Simulation summary

Crystal; Space group; System; Method; Result; experimental value
N3Ti2Y; I4/mmm, no. 139; at 3 gigapascals; GGA-PBEsol; density of states within about 0.2 eV of the Fermi level 0.393 states/eV per atom; -
Cs5AuBr4; I4/mmm; -; GGA-PBEsol; "lowest optical phonon at the zone centre (negative if imaginary) 12.99 cm⁻¹; mean electronic relative permittivity 2.898; long-wavelength refractive index (mean over directions) 1.702; birefringence (extraordinary less ordinary index) -0.021"; -
Mo2Ag2Cu; I4mm; at 12 GPa; HSE06 hybrid DFT; density of states within about 0.2 eV of the Fermi level 0.503 states/eV per atom; -
SnGe4; Imma; +2.4% biaxial strain in the (100) plane, other dimensions held; r²SCAN+rVV10; "density of states within about 0.2 eV of the Fermi level 0.052 states/eV per atom; energy relative to the unstrained cell 13.26 meV/atom; mean in-plane stress, positive in tension 3.374 GPa"; -
Bi2S3SbSc6; C2/m, no. 12; uniaxially strained by +0.8% along [010]; r2SCAN meta-GGA; lowest optical phonon at the zone centre (negative if imaginary) 75.03 cm⁻¹; -
ZrVS3Se; P3m1; on the lattice of ZrSnS3Se; rVV10; lowest optical phonon at the zone centre (negative if imaginary) -134.5 cm⁻¹; -
AgAlTi; P6_3/mmc, no. 194; -; HSE06 hybrid DFT; volume 16.5 Å³ per atom; -
Al4InN5; R-3m, no. 166; biaxially strained by +0.8% in the (0001) plane; r2SCAN meta-GGA; "energy relative to the unstrained cell 2.470 meV/atom; mean in-plane stress, positive in tension 5.186 GPa"; -
WSCl4; P-1; at 2 GPa; rVV10; lowest optical phonon at the zone centre (negative if imaginary) 55.98 cm⁻¹; -
BaIn2O6Pb; R-3, no. 148; -; HSE06 hybrid DFT; lowest optical phonon at the zone centre (negative if imaginary) 68.69 cm⁻¹; -
Ga2S2Se; Imm2, no. 44; -; M06-SX; calculated band gap 1.97 eV; -
Fr2NbSeCl5; I4mm; -3% uniaxial strain along [001]; GGA-PBEsol; volume 31.4 Å³ per atom; -
BrFK2; R-3m, no. 166; -; GGA-PBEsol; volume 26.0 Å³ per atom; -
AlGa2Pt3Y6; C2, no. 5; -; GGA-PBEsol; formation energy -0.90 eV per atom; -
3R-CuO2Sc; -; uniaxially strained by -0.8% along [1-100]; r²SCAN+D3(BJ)-ATM; volume 12.6 Å³ per atom; unstrained CuO2Sc (R-3m): volume 12.75 Å³/atom (diffraction)
WRu3; I4/mmm; -; HSE06 hybrid DFT; "elastic constant C13 254.8 GPa; elastic constant C33 552.8 GPa; elastic constant C44 246.7 GPa; Poisson's ratio (Hill average) 0.263; longitudinal speed of sound in a polycrystal 6.498 km/s; transverse speed of sound in a polycrystal 3.686 km/s"; -
Ba4H4At3Cl; I4mm; -; r2SCAN meta-GGA; "lowest optical phonon at the zone centre (negative if imaginary) 44.83 cm⁻¹; mean electronic relative permittivity 4.158; long-wavelength refractive index (mean over directions) 2.039; birefringence (extraordinary less ordinary index) -0.008"; -
As2B3N; Cmc2_1, no. 36; -; PET-OMAD-S (machine-learned potential); bulk modulus 184 GPa; -
Ir8MnTi; P4/m, no. 83; -; PET-OMat-S (machine-learned potential); "shear modulus (Hill average) 161.1 GPa; Young's modulus (Hill average) 401.4 GPa; highest zone-centre vibration of the computed cell 243.5 cm⁻¹; energy of mixing from MnIr4 and TiIr4 in the I4/m structure 4.625 meV/atom; Poisson's ratio (Hill average) 0.246; longitudinal speed of sound in a polycrystal 5.028 km/s"; -
CdGe2O6Sn; R3, no. 146; -; r²SCAN+rVV10; lowest optical phonon at the zone centre (negative if imaginary) 86.55 cm⁻¹; -
AlRuTi; Cmcm, no. 63; -; GGA-PBEsol; "density of states within about 0.2 eV of the Fermi level 0.634 states/eV per atom; shear modulus (Hill average) 74.08 GPa; Young's modulus (Hill average) 194.5 GPa; Drude plasma energy (mean over directions) 4.360 eV; resistivity times mean free path, ρλ (mean over directions) 11.81 10⁻¹⁶ Ω m²; Poisson's ratio (Hill average) 0.313"; -
CSi7; P-4m2, no. 115; biaxially strained by -0.5% in the (001) plane; optB88-vdW; "density of states within about 0.2 eV of the Fermi level 0.028 states/eV per atom; energy relative to the unstrained cell 0.537 meV/atom; mean in-plane stress, positive in tension -0.933 GPa"; -
AlNiRuTi; F-43m, no. 216; -; GGA-PBEsol; bulk modulus 203 GPa; -
Pb2SnCdSe4; Pm; on the lattice of Pb2SnZnSe4; PBE0; calculated smallest direct gap 2.615 eV; -